DFT results

Calculations on TaWCN in #123 with PBE yield a N(E) within ~0.2 eV of EF of 0.509 states/eV per atom and a mean magnitude of the group velocity on the Fermi surface of 6.477 10⁵ m/s. With r2SCAN, we obtain for SrAl2Si2 in P-3m1 (at 1 GPa) a N(E) within ~0.2 eV of EF of 0.090 states/eV per atom and a melting temperature of 1320 K. Measurements on SrAl2Si2 (P-3m1) at ambient pressure find a melting point of 1293 K (thermal analysis). Calculations on Hf2NbO6 in P-3m1 with LAK yield a N(E) within ~0.2 eV of EF of 0.683 states/eV per atom. With revTPSS, we obtain for ZrMoN2 in P-3m1 a N(E) within ~0.2 eV of EF of 0.297 states/eV per atom and a mean magnitude of the group velocity on the Fermi surface of 3.678 10⁵ m/s. Calculations on PtTe2 in P-3m1 (+3% uniaxial strain along [0001], other dimensions held) with r2SCAN+D3(BJ) yield a N(E) within ~0.2 eV of EF of 0.387 states/eV per atom, a mean magnitude of the group velocity on the Fermi surface of 5.321 10⁵ m/s, a strain energy Es of 2.509 meV atom⁻¹ and an applied uniaxial stress (σ > 0 for tension) of 1.082 GPa. With RPBE, we obtain for SbBP2 in #160 a N(E) within ~0.2 eV of EF of 0.295 states/eV per atom and a mean magnitude of the group velocity on the Fermi surface of 5.426 10⁵ m/s. With PBEsol, we obtain for Hf2ZrTiN4 in #8 ((010) plane strained biaxially by -1.5%) a N(E) within ~0.2 eV of EF of 0.358 states/eV per atom, a strain energy Es of 8.871 meV atom⁻¹ and a mean biaxial stress (tension positive) of -8.570 GPa. Calculations on In2AuSb3 in P-3m1 with PBEsol yield a N(E) within ~0.2 eV of EF of 0.539 states/eV per atom. With WC, we obtain for PtGe in F-43m a N(E) within ~0.2 eV of EF of 0.426 states/eV per atom and a mean magnitude of the group velocity on the Fermi surface of 9.435 10⁵ m/s. Calculations on ZnSeCl in #11 with LDA (remark: doubtful) yield a N(E) within ~0.2 eV of EF of 0.144 states/eV per atom. Calculations on TiTaNbN3 in #44 with PBE yield a N(E) within ~0.2 eV of EF of 0.403 states/eV per atom. With PBE, we obtain for an atomically thin sheet of TaWTe4 a N(E) within ~0.2 eV of EF of 0.662 states/eV per atom. Calculations on Ni4Hg3Sn3 in #10 ((001) plane strained biaxially by -0.75%) with LDA yield a N(E) within ~0.2 eV of EF of 0.442 states/eV per atom, a strain energy Es of 0.924 meV atom⁻¹ and a mean biaxial stress (tension positive) of -1.194 GPa. Calculations on VSiC2 in #186 (lattice parameters set to WSiC2 values) with revPBE yield a N(E) within ~0.2 eV of EF of 0.547 states/eV per atom. With PBEsol, we obtain for Sr2CuO3 in #71 a N(E) within ~0.2 eV of EF of 0.116 states/eV per atom. Calculations on Mo2ReS5Se in #156 ([1-100]–[0001] shear strain: +1.8%) with PBE+D3(BJ) yield a N(E) within ~0.2 eV of EF of 0.361 states/eV per atom, a spin polarization near EF of 23.42 %, a maximum atom-resolved spin moment of 0.433 μB, a strain energy Es of 0.459 meV atom⁻¹ and a shear stress τ of 0.480 GPa. Calculations on TaSnPtS6 in #156 (at p = 2 GPa) with r2SCAN yield a N(E) within ~0.2 eV of EF of 0.222 states/eV per atom. With AM05, we obtain for A15 Ti3Sb a N(E) within ~0.2 eV of EF of 1.683 states/eV per atom. With PBEsol, we obtain for CuMg4As3 in #187 a N(E) within ~0.2 eV of EF of 0.171 states/eV per atom. Calculations on ZrN in P63/mmc (+0.5% uniaxial strain along [0001]) with PBEsol yield a N(E) within ~0.2 eV of EF of 0.271 states/eV per atom. With vdW-DF-cx, we obtain for HfZrNi6B in #99 (lattice parameters set to HfZrIr6B values) a N(E) within ~0.2 eV of EF of 0.997 states/eV per atom. Calculations on FePtMn2 in #216 with PBE yield a N(E) within ~0.2 eV of EF of 1.117 states/eV per atom, a mean magnitude of the group velocity on the Fermi surface of 1.946 10⁵ m/s, a spin polarization near EF of 32.19 % and a maximum atom-resolved spin moment of 2.921 μB. Calculations on ordered Si0.5Ge0.25Sn0.25 in #187 with LDA yield a N(E) within ~0.2 eV of EF of 0.133 states/eV per atom. With rev-vdW-DF2, we obtain for Mn2PBr in #156 (remark: doubtful) a N(E) within ~0.2 eV of EF of 0.526 states/eV per atom and a spin polarization near EF of -44.11 %. Calculations on FeCoSi4 in #166 (at p = 10 GPa) with rev-vdW-DF2 yield a N(E) within ~0.2 eV of EF of 0.563 states/eV per atom. With WC, we obtain for Sr2TaSnO6 in #123 (at p = 10 GPa) a N(E) within ~0.2 eV of EF of 0.248 states/eV per atom. With optB88-vdW, we obtain for ordered TiCl1.5I1.5 in #38 (under uniaxial strain of +0.5% in the [100] direction) (remark: doubtful) a N(E) within ~0.2 eV of EF of 0.531 states/eV per atom. Calculations on Hf3ZrC2N2 in Pm (+1% uniaxial strain along [001], other dimensions held) with vdW-DF-cx yield a N(E) within ~0.2 eV of EF of 0.250 states/eV per atom. With PBEsol, we obtain for Sr2FeTeO6 in #225 (remark: doubtful) a N(E) within ~0.2 eV of EF of 0.294 states/eV per atom and a spin polarization near EF of -91.94 %. With PBEsol, we obtain for Al2Cu in #164 (under uniaxial strain of +0.5% in the [1-100] direction) a N(E) within ~0.2 eV of EF of 0.244 states/eV per atom, a mean magnitude of the group velocity on the Fermi surface of 10.06 10⁵ m/s, a strain energy Es of 0.059 meV atom⁻¹ and an applied uniaxial stress (σ > 0 for tension) of 0.523 GPa. With PBEsol, we obtain for SnPbGe2 in #115 (under uniaxial strain of +1.5% in the [100] direction) a N(E) within ~0.2 eV of EF of 0.142 states/eV per atom. With PBE, we obtain for Ti3VSi4 in Pmmm (-1.5% biaxial strain in the (010) plane) a N(E) within ~0.2 eV of EF of 0.628 states/eV per atom, a strain energy Es of 5.470 meV atom⁻¹ and a mean biaxial stress (tension positive) of -4.469 GPa.